## Zr2Pd9Sn in P4/mmm, no. 123
r2SCAN results
volume: 16 Å³/atom

## Ba2YPt4Sn3 in P-4m2
r2SCAN results
volume: 25 Å³/atom

## C3H5N3O2 in Pna21
r2SCAN+rVV10 results
volume: 9 Å³/atom
experiment: volume 9.62 Å³/atom (296 K, diffraction)

## PaUS4 in I41/amd, no. 141
r2SCAN results
volume: 23 Å³/atom

## Sr2RuInN in P4/mmm, no. 123
r2SCAN results
volume: 23 Å³/atom

## Ta4Ni3S16 in C2/m
r2SCAN+rVV10 results
volume: 19 Å³/atom

## Ba(OH)2·H2O in Pmc21, no. 26
r2SCAN+rVV10 results
volume: 10 Å³/atom

## tin monosulfide in P4/m, no. 83
r2SCAN+rVV10 results
volume: 29 Å³/atom
experiment: SnS (Pnma): volume 24.19 Å³/atom (diffraction)